DFT results

PET-OMat-S (machine-learned potential) gives RuRhCo2Al4 (space group Pmm2) a bulk modulus B of 184 GPa.

r2SCAN predicts that SiGe (space group P3m1) has a bulk modulus B of 86 GPa.

MACE-MPA-0 (machine-learned potential) predicts that NbWCSi (space group P4/mmm) has a bulk modulus B of 181 GPa.

LDA gives γ-indium(II) selenide (space group R3m) a bulk modulus B of 29 GPa. As measured, it has a bulk modulus of 35 GPa (3-layer polytype, ultrasonic measurement).

PBE gives Al₃AsSb₂ (space group Imm2) a bulk modulus B of 54 GPa.

MACE-MPA-0 (machine-learned potential) predicts that Lu₄AlNbO₁₀ (space group Cc) has a bulk modulus B of 89 GPa.

PET-MAD-S 1.6 (machine-learned potential) gives CuInSn₂P₄ (space group I4̄) a bulk modulus B of 68 GPa.

PBEsol predicts that ThNi₂ (space group Fd3̄m) (on the lattice of ThIr2) has a bulk modulus B of 64 GPa.

SevenNet-0 (machine-learned potential) gives ScAlN₂ (space group P3m1) a bulk modulus B of 155 GPa.

LDA predicts that lithium aluminum disulfide (space group R3̄m) has a bulk modulus B of 71 GPa.

Stillinger-Weber (force field) predicts that Zn₄Te₃Se (space group P4̄3m) has a bulk modulus B of 64 GPa.

MACE-MPA-0 (machine-learned potential) predicts that TaNb₂VC₂ (space group Cm) has a bulk modulus B of 230 GPa.

r2SCAN+rVV10 gives WMoS₂Te₂ (space group P6̄m2) a bulk modulus B of 50 GPa.

SevenNet-0 (machine-learned potential) gives Ba₂TiNbO₆ (space group P4/mmm) a bulk modulus B of 157 GPa.

revPBE gives metacinnabar (mercury(II) sulfide) a bulk modulus B of 45 GPa. When HgS (phase not stated) is measured, the bulk modulus is 68.6 GPa.

PET-OMat-S (machine-learned potential) predicts that Si7Ge (space group P-43m) has a bulk modulus B of 84 GPa.

PET-OMAD-S (machine-learned potential) gives AuZnH₂ (space group P4/mmm) (remark: doubtful: it relaxed to a cell whose proportions differ from the given one's by over 8%) a bulk modulus B of 56 GPa.

PET-OMat-S (machine-learned potential) gives fcc aluminium a bulk modulus B of 76 GPa. Measurements on it find a bulk modulus of 75 GPa (pure, soft).

PET-OMAD-S (machine-learned potential) gives Ag₆ZnMg (space group P4/mmm) a bulk modulus B of 100 GPa.

MACE-MPA-0+D3(BJ) (machine-learned potential) gives cubic perovskite calcium zirconium trioxide a bulk modulus B of 168 GPa. Experiment gives CaZrO3 (Pnma) a bulk modulus of 154 GPa (high-pressure diffraction).

PET-OMat-S (machine-learned potential) gives Ag3AsSe4 (space group I-42m) a bulk modulus B of 44 GPa.

SevenNet-l3i5 (machine-learned potential) gives YInGa₂O₆ (space group Cm) a bulk modulus B of 109 GPa.

PET-OMAD-S (machine-learned potential) predicts that Ga₂NP (space group P4̄m2) has a bulk modulus B of 114 GPa.

EAM (force field) gives TiCoAl (space group P3m1) (remark: doubtful: it relaxed to a cell whose proportions differ from the given one's by over 8%) a bulk modulus B of 102 GPa.

BLYP gives Ru (space group Fm-3m) a bulk modulus B of 264 GPa. Experiment gives Ru (P63/mmc) a bulk modulus of 320.8 GPa (300 K).

MACE-MPA-0 (machine-learned potential) predicts that HfMoN2 (space group P3m1) has a bulk modulus B of 273 GPa.

PBE predicts that B₃NPAs (space group P3m1) has a bulk modulus B of 169 GPa.

PBE predicts that KLaHf₂O₆ (space group P4/mmm) has a bulk modulus B of 165 GPa.

PET-OMAD-S (machine-learned potential) gives SnGeSe₂ (space group P4/mmm) a bulk modulus B of 63 GPa.

PBE predicts that CrTaC₂ (space group P4/mmm) has a bulk modulus B of 268 GPa.

PET-MAD-S 1.6 (machine-learned potential) predicts that OsS2 (space group Pa-3) (on the lattice of FeS2) has a bulk modulus B of 326 GPa.

r2SCAN gives Ca2TiZrO6 (space group P4/mmm) a bulk modulus B of 180 GPa.